r²SCAN predicts that ZrMnFe [Cmcm] has a cell volume per atom of 15.3 Å³ per atom. HSE gives lead chromate [P2₁/c] a calculated bandgap energy of 3.01 eV. Measurements on it find a band gap of 2.3 eV (monazite, monoclinic P21/n, optical absorption). HSE gives Ba2HfO4 [I4/mmm] a calculated bandgap energy of 4.85 eV. r²SCAN predicts that Mn₂Cu₃Ga [R3̄m] has a net magnetic moment μ of 0.00 Bohr magnetons per atom. r²SCAN gives calcium magnesium oxide [Fd3̄m] a net magnetic moment μ of 0.00 Bohr magnetons per atom. HSE gives nickel ferrite [Ima2] a calculated bandgap energy of 2.82 eV. r²SCAN+U gives Sr₃V₅O₁₂ [Ia3̄d] a cell volume per atom of 12.9 Å³ per atom. PET-MAD, harmonic, on a structure that the potential relaxed and DFT didn't gives SnTaO₄ [C2/c] a wavenumber of the lowest-lying q = 0 optical phonon computed with an ML potential (negative for an unstable mode) of 56 cm-1, an ω_max(Γ) (MLIP, no LO-TO splitting) of 883 cm-1, a MLIP-predicted frequency of the softest cell-doubling mode (negative for an unstable mode) of 32 cm-1, a largest imaginary phonon frequency from a machine-learning potential (given as negative, 0 if none) of 0 cm-1, a highest phonon wavenumber calculated with a machine-learning force field of 902 cm-1 and an average vibrational frequency calculated with a machine-learned force field of 346 cm-1. r²SCAN predicts that Sc₂Ag₃ [I4/mmm] has a net magnetic moment μ of 0.00 Bohr magnetons per atom. r²SCAN+U predicts that LuNiO2 [C2/m] has a calculated smallest direct gap of 2.36 eV. r²SCAN predicts that Pt₂HfAl [Fm3̄m] has a density ρ of 14.95 g/cm³, a formation energy with respect to competing phases of 164 meV per atom, a cohesive energy (E_coh) of 6.40 eV atom⁻¹ and a Fermi-level density of states of 0.48 per eV per atom. GGA-PBEsol gives MnFeB₂ [Pmn2₁] a formation energy per atom of -0.48 eV atom⁻¹.